At the MACE-MPA-0 (machine-learned potential) level, MgMnP (P4/nmm) shows a volume of 14.4 Å³ per atom. At the PBEsol+D3(BJ) level, Hg2Ge2P3Bi (C2) shows a volume of 24.0 Å³ per atom. According to vdW-DF2, pyrochlore lutetium digermanate has a volume of 11.7 Å³ per atom. As measured, Lu2Ge2O7 (P41212) has a volume of 12.43 Å³/atom (diffraction). According to PBEsol, InScN2 (P4/nmm) (-1.5% equibiaxial strain in (001)) has a volume of 11.6 Å³ per atom. According to MS-B86bl, Ni2ReTi3 (P4/mmm) has a volume of 14.0 Å³ per atom. According to HISS, Sc4C2SbP (P-6m2) has a volume of 16.8 Å³ per atom. According to PET-OMAD-S (machine-learned potential), AgAuCa (Imm2) has a volume of 21.8 Å³ per atom. According to HSE06, Sn2Ru (I4/mcm) has a volume of 19.3 Å³ per atom. Measurements on it find a volume of 19.37 Å³/atom (diffraction).